DFT results

We ran r²SCAN+rVV10 on Mn5PtAs2 (P4/nmm, tetragonal) and found that its largest local moment is 4.00 μ_B, its volume magnetization μ_0M is 0.00 T, its absolute value of the spin polarization at E_F is 0.00 % and its energetic preference for ferromagnetism over the lowest-lying alternative ordering is -171 meV per magnetic atom.

We ran r2SCAN on InRuO3 (R32, rhombohedral) (remark: the magnetic order is undecided) and found that its largest local moment is 0.62 μ_B, its volume magnetization μ_0M is 0.00 T, its absolute value of the spin polarization at E_F is 0.00 % and its energetic preference for ferromagnetism over the lowest-lying alternative ordering is -1 meV per magnetic atom.

We ran r²SCAN+rVV10 on chromium thiobromide (CrSBr) (Pmmn, orthorhombic) (remark: the magnetic order is undecided) and found that its largest local moment is 2.78 μ_B, its volume magnetization μ_0M is 0.52 T and its energetic preference for ferromagnetism over the lowest-lying alternative ordering is 0.0 meV per magnetic atom. In the lab, CrSBr (Pmmn) shows an ordered moment of 3.09 μB (orthorhombic FeOCl-type, for Cr, 1.8 K, neutron powder diffraction) and a saturation moment per atom of 0.9167 μB (orthorhombic layered van der Waals, single crystal, in a saturating field, magnetization).

When Ti3MnC (P4/nmm, tetragonal) is calculated with r2SCAN, the largest local moment is 2.64 μ_B, the volume magnetization μ_0M is 0.00 T, the absolute value of the spin polarization at E_F is 0.00 % and the energetic preference for ferromagnetism over the lowest-lying alternative ordering is -267.4 meV per magnetic atom.